Simulation summary

Calculations on BaCaSr4In2O2 in #139 (under +2.25% shear between [001] and [100]) with r²SCAN yield an avg. NN distance rNN of 2.782 Å, a shortest bond length from Sr to its first coordination sphere of 2.584 Å and a longest Sr–X distance (X = first-shell neighbor) of 2.591 Å.

Calculations on MgZnSe2 in #166 with HISS (remark: without LO-TO splitting) yield a top zone-centre optical mode of 279 1/cm.

Calculations on FrNa2TaO4 in #121 with PET-MAD-S 1.6 (machine-learned potential) yield a frequency of the lowest Γ-point optical mode (negative values denote imaginary frequencies) of 50.03 1/cm.

With r2SCAN+D3(BJ), we obtain for YScLu4Ta2O14 in #12 an average electronic part of the relative permittivity of 4.452 and a long-wavelength index of refraction (isotropic average) of 2.110.

With rVV10, we obtain for B3PN2 in #63 (remark: doubtful: the cell and its end members may not have kept one structure) an E_mix (ref. BN and BP, both P63/mmc) of 262.0 meV per atom.

With HSE, we obtain for In2Ga3P2As3 in Imm2 (+2% biaxial strain in the (001) plane) (remark: without LO-TO splitting) a top zone-centre optical mode of 342 1/cm.

Calculations on Pt6CuSb in #225 with DFT-LDA yield a near-Fermi-level density of states (DOS, window half-width ≈ 0.2 eV) of 0.704 states/eV per atom.

Calculations on Rb2KTlI4 in #10 with rev-vdW-DF2 yield a heat of formation of -1.58 eV atom⁻¹.

With PET-OMat-S (machine-learned potential), we obtain for HfNbFe in Imma (on the lattice of TaNbFe) a frequency of the lowest Γ-point optical mode (negative values denote imaginary frequencies) of 71.91 1/cm.

Calculations on Ta4Nb2C3 in #157 with HSE yield a mean atomic volume of 13.8 Å³/atom.

With PET-OMat-S (machine-learned potential), we obtain for Hg2Zn3SSe4 in #160 a mean atomic volume of 25.6 Å³/atom.

With HSE, we obtain for cinnabar (HgS) in #154 a calculated direct band gap of 2.533 eV. Experimentally, HgS (P3221) has a band gap of 2.0 eV (hexagonal, 300 K).

With r²SCAN, we obtain for AlB2 in #191 ([11-20] axis strained uniaxially by +1.2%) (remark: without LO-TO splitting) a top zone-centre optical mode of 995 1/cm. Experiment gives unstrained AlB2 (hexagonal AlB2-type, P6/mmm) a highest zone-centre phonon of 980 cm⁻¹ (Raman scattering).

Calculations on Al2NiSi in #194 with MS-PBEl yield a calculated Eg of 0.00 eV.

Calculations on InGa2N3 in #156 (+1.2% biaxial strain parallel to (0001)) with PBEsol+D3(BJ) yield a calculated Eg of 0.43 eV.

With r2SCAN+D3(BJ), we obtain for CsPtH2 in Cmcm a heat of formation of -0.35 eV atom⁻¹.